Computed values

α-Ga<sub>2</sub>O<sub>3</sub> [R-3c, no. 167]
functional: PBE
mean atomic volume: 10.1 Å^3/atom
lab value: Ga2O3 (C2/m): volume 10.44 Å³/atom (273 K, diffraction)

half-Heusler TiNiSn, at 2.5 GPa
functional: r²SCAN
mean atomic volume: 16.9 Å^3/atom
lab value: TiNiSn (F-43m) at ambient pressure: volume 17.44 Å³/atom (diffraction)

RuO2 [P42/mnm]
functional: PBEsol
mean atomic volume: 10.3 Å^3/atom
lab value: volume 10.46 Å³/atom (diffraction)

rock-salt SrO [Fm-3m, no. 225], -1% biaxial strain in the (001) plane
functional: PBE
mean atomic volume: 17.4 Å^3/atom
lab value: unstrained SrO (Fm-3m): volume 17.18 Å³/atom (diffraction)